Computed values

Compound	Space group	Functional	Result	lab value
YAlO3 (yttrium orthoaluminate)	Pnma	vdW-DF2	a-axis lattice constant 5.459 Å; b lattice parameter 7.535 Å; c-axis length 5.284 Å	a = 3.68 Å (perovskite, cubic or pseudocubic cell, on the paper's own axes)
HgF (mercurous fluoride)	I4/mmm	PBE	a-axis lattice constant 3.896 Å; c-axis length 10.899 Å	a = 3.66, c = 10.9 Å (calomel type (D3_1))
Mn3Si	Fm-3m	PBEsol	a-axis lattice constant 5.549 Å	a = 5.72 Å (D0_3)
cubic cesium tin trichloride	Pm-3m	r²SCAN0	a-axis lattice constant 5.565 Å	a = 5.589 Å (powder XRD)
D8m Cr5Si3	-	PBEsol	a-axis lattice constant 8.984 Å; c-axis length 4.530 Å	a = 9.17, c = 4.636 Å (tetragonal, X-ray diffraction)
Co3V	P63/mmc	r²SCAN+rVV10	a-axis lattice constant 4.961 Å; c-axis length 12.097 Å	a = 5.032, c = 12.27 Å (diffraction)
CuSO4·5H2O	P-1	r²SCAN	a-axis lattice constant 5.960 Å; b lattice parameter 6.029 Å; c-axis length 10.685 Å; α 77.45 deg; lattice angle β 82.33 deg; γ 72.85 deg	a = 5.968, b = 6.096, c = 10.637 Å (single crystal, 100 K, single-crystal X-ray diffraction, on the paper's own axes)
NdN	Fm-3m	HSEsol	a-axis lattice constant 5.110 Å	a = 5.129 Å (diffraction)
TmNi2B2C (thulium nickel borocarbide)	I4/mmm	r²SCAN	a-axis lattice constant 3.462 Å; c-axis length 10.503 Å	a = 3.487, c = 10.586 Å (295 K, neutron diffraction)
trirutile cobalt tantalate	-	HSEsol	a-axis lattice constant 4.714 Å; c-axis length 9.074 Å	a = 4.73, c = 9.16 Å (trirutile)
Y2C electride	R-3m	BEEF-vdW	a-axis lattice constant 3.614 Å; c-axis length 18.357 Å	a = 3.625, c = 17.964 Å (diffraction)
honeycomb sodium iridate	-	BLYP	a-axis lattice constant 5.595 Å; b lattice parameter 9.666 Å; c-axis length 5.691 Å; lattice angle β 109.64 deg	a = 5.427, b = 9.395, c = 5.614 Å (monoclinic honeycomb, single crystal, x-ray diffraction, on the paper's own axes)
gaspéite (nickel carbonate)	-	r²SCAN	a-axis lattice constant 4.593 Å; c-axis length 14.640 Å	a = 4.598, c = 14.723 Å (diffraction)
wolframite-type nickel tungstate	-	r²SCAN+rVV10	a-axis lattice constant 4.562 Å; b lattice parameter 5.642 Å; c-axis length 4.889 Å; lattice angle β 89.73 deg	a = 4.6, b = 5.666, c = 4.912 Å (powder X-ray diffraction, on the paper's own axes)
Hf3Ge2	P4/mbm	PBE	a-axis lattice constant 7.164 Å; c-axis length 3.706 Å	a = 7.06, c = 3.72 Å (U3Si2 type)
Ru2Si3	Pbcn	BLYP	a-axis lattice constant 11.353 Å; b lattice parameter 9.106 Å; c-axis length 5.665 Å	a = 10.991, b = 8.905, c = 5.495 Å (diffraction, on the paper's own axes)
perovskite KCuF3	I4/mcm	revPBE+D3	a-axis lattice constant 5.950 Å; c-axis length 7.946 Å	a = 5.855, c = 7.852 Å (tetragonal distorted perovskite, X-ray diffraction)
baddeleyite-type hafnia	-	revPBE	a-axis lattice constant 5.192 Å; b lattice parameter 5.233 Å; c-axis length 5.388 Å; lattice angle β 99.69 deg	a = 5.117, b = 5.175, c = 5.291 Å (on the paper's own axes)
Pt2B	P63/mmc	PBE	a-axis lattice constant 2.940 Å; c-axis length 10.420 Å	-
cubic ZrO2	Fm-3m	r²SCAN0	a-axis lattice constant 5.061 Å	a = 5.07 Å (fluorite)
bcc Fe	Im-3m	r²SCAN+D3	a-axis lattice constant 2.855 Å	a = 2.866 Å (bcc, polycrystal, 298 K, high-purity vacuum-melted iron)
Re2P	Pnma	BLYP	a-axis lattice constant 5.615 Å; b lattice parameter 3.019 Å; c-axis length 10.315 Å	a = 5.54, b = 2.939, c = 10.04 Å (diffraction, on the paper's own axes)
trigonal Se	P3221	r²SCANh	a-axis lattice constant 4.587 Å; c-axis length 4.938 Å	a = 4.368, c = 4.958 Å (trigonal chain structure, x-ray diffraction)
B1 rubidium fluoride	-	LAK	a-axis lattice constant 5.597 Å	a = 5.64 Å (298 K)
NaScSe2O6	Pnma	AM05	a-axis lattice constant 12.889 Å; b lattice parameter 5.522 Å; c-axis length 8.247 Å	a = 12.807, b = 5.465, c = 8.141 Å (298 K, diffraction, on the paper's own axes)
δ-hafnium nitride	-	HSE06	a-axis lattice constant 4.520 Å	a = 4.518 Å (fcc)
AuTeI	P21/c	HSEsol	a-axis lattice constant 7.463 Å; b lattice parameter 7.732 Å; c-axis length 7.231 Å; lattice angle β 106.89 deg	a = 7.313, b = 7.624, c = 7.255 Å (crystal structure determination, on the paper's own axes)
AlMnCu2 Heusler alloy	-	r²SCAN0	a-axis lattice constant 5.999 Å	a = 5.949 Å (L21, 298 K)
TaTl3S4	I-43m	AM05	a-axis lattice constant 7.695 Å	a = 7.67 Å (diffraction)
β-strontium cyanamide	R-3m	PBEsol	a-axis lattice constant 3.944 Å; c-axis length 15.032 Å	a = 3.973, c = 15.028 Å (293 K, diffraction)
stannite copper cadmium tin selenide	-	r²SCAN+D3	a-axis lattice constant 5.820 Å; c-axis length 11.397 Å	a = 5.832 Å (tetragonal)
Heusler Co2TiAl	Fm-3m	rev-vdW-DF2	a-axis lattice constant 5.796 Å	a = 5.847 Å (L2_1 (Heusler))